Computed values

NiPd2Te2 [Ibam] | PBEsol+DMFT | highest long-lived on-site d-electron moment in the paramagnetic (PM) phase: 0.071 Bohr magnetons | maximum short-time (τ = 0) d-shell moment: 0.981 Bohr magnetons | mass enhancement factor: 1.161
Y4SiSeS2 [P2/m], neutral S vacancy defect (Vac_S) (site 1 of 2), simulation box of 32 atoms | r2SCAN+SOC | DOS within ~0.4 eV of EF: 0.342 states/eV per atom
Te [P212121], (010) surface, slab thickness = 8.5 Å | HSE06 hybrid DFT | ionisation energy: 4.88 eV; vs measured: Te (P3121): ionisation energy 4.9 eV (photoemission threshold)
Ti3VTe6 [R-3] | DFT (PBEsol) | lattice parameter a: 6.574 Å | lattice parameter c: 18.73 Å
Pt2La3Ge4 [C2/m] | r2SCAN meta-GGA | mean bond length at the Pt site for 3-fold coordination: 2.467 Å
Ru2BaAsP [I4mm], Ge at the As position (Ge_As), 1 in every 5 substituted | HSE06 hybrid DFT | DOS within ~0.4 eV of EF: 0.251 states/eV per atom
RhNi3Ge4 [Pm], neutral Ge vacancy (site 1 of 4), 32-atom cell | r2SCAN meta-GGA | DOS within ~0.4 eV of EF: 0.382 states/eV per atom
C11b AlCr2 [I4/mmm], In at the Al position (In_Al), 1 in every 9 substituted | DFT-LDA (remark: doubtful: the average over energy may be far from the value at the Fermi level itself, and can even change the other way) | DOS within ~0.4 eV of EF: 0.806 states/eV per atom
Li3TaO4 [I-43m], Zn substituting for Li, 1 in 12 | r2SCAN+rVV10 | theoretical largest gap near EF: 3.302 eV | theoretical energy separation between the highest filled and lowest empty states: 0.576 eV; vs measured: undoped Li3TaO4 (alloy, Fm-3m): band gap 4.65 eV
Zn2Rh3Sb [P-3m1], (11-20) surface, slab thickness = 6.5 Å | DFT (PBEsol) | vacuum work function: 4.83 eV
Nb2TiGe6 [C222] | MACE-MPA-0 (machine-learned potential) | volume: 16.3 A^3/atom
Mg6PtIn2 [P31m], Ga substituting for In, 1 in 12 | DFT (PBEsol) | substitution energy E_sub: -0.01 eV
Sc4CoNi3 [P4/mmm], (110) surface, 6.6 Å film | PET-OMat-S (machine-learned potential) | γ_surf: 1.33 J/m²
ordered CdS0.2Te0.8 [I-4m2], neutral native Te interstitial (Te_i), relative to the pure elements, supercell of 30 atoms | GAM (remark: doubtful: it includes the strain energy of another functional's geometry) | E_f: 2.70 eV
Cu3CdSn2O6 [P4mm] | rev-vdW-DF2 | volume: 12.9 A^3/atom
tetragonal BiOCl [P4/nmm] | r2SCAN+D3(BJ) | hole conductivity effective mass (directional harmonic mean): 1.047 m0
Sn2PtFeNb2 [Fdd2], Tl at the Sn position (Tl_Sn), 1 in every 8 substituted | PET-OMat-S (machine-learned potential) | substitution energy E_sub: 1.49 eV
Ru2Y3Ge4 [C2/m] | DFT (PBEsol) | ΔHf: -0.81 eV atom⁻¹
Mo2Ta2S3Se5 [P3m1] | TASK | DOS within ~0.4 eV of EF: 0.337 states/eV per atom
Cr4Ru8Be3Sn [Pm-3m] | MACE-MPA-0 (machine-learned potential) | ΔHf: -0.07 eV atom⁻¹
rock salt HfC [Fm-3m], F at the C position (F_C), 1 in every 16 substituted | DFT (PBEsol) (remark: doubtful) | substitution energy E_sub: -2.85 eV
CeMg [Pm-3m] | HISS | theoretical bandgap energy: 0.00 eV; vs measured: band gap 0 eV (CsCl type, a metal, no gap)
Ni4YB [P6/mmm], C at the B position (C_B), 25% C doping | DFT (PBEsol) | DOS within ~0.4 eV of EF: 0.563 states/eV per atom
epsilon-GaSe, Li at the Se position (Li_Se) (site 1 of 2), 1 in every 16 substituted | HSE06+D3(BJ) (remark: doubtful) | total spin moment ms of the cell: 0.500 Bohr magnetons | highest spin magnetic moment among all atomic sites: 0.046 Bohr magnetons